Simulation summary

hexagonal close-packed Ru
functional: PBE
remark: without LO-TO splitting
top optical phonon: 256 cm⁻¹

hexagonal-diamond Ge in P63/mmc, (0001)-plane biaxial strain: -1.2%
functional: GFN1-xTB (tight binding)
remark: without LO-TO splitting
top optical phonon: 243 cm⁻¹
observed: unstrained Ge (4-layer polytype, P63/mmc): highest zone-centre phonon 299 cm⁻¹ (powder, Raman)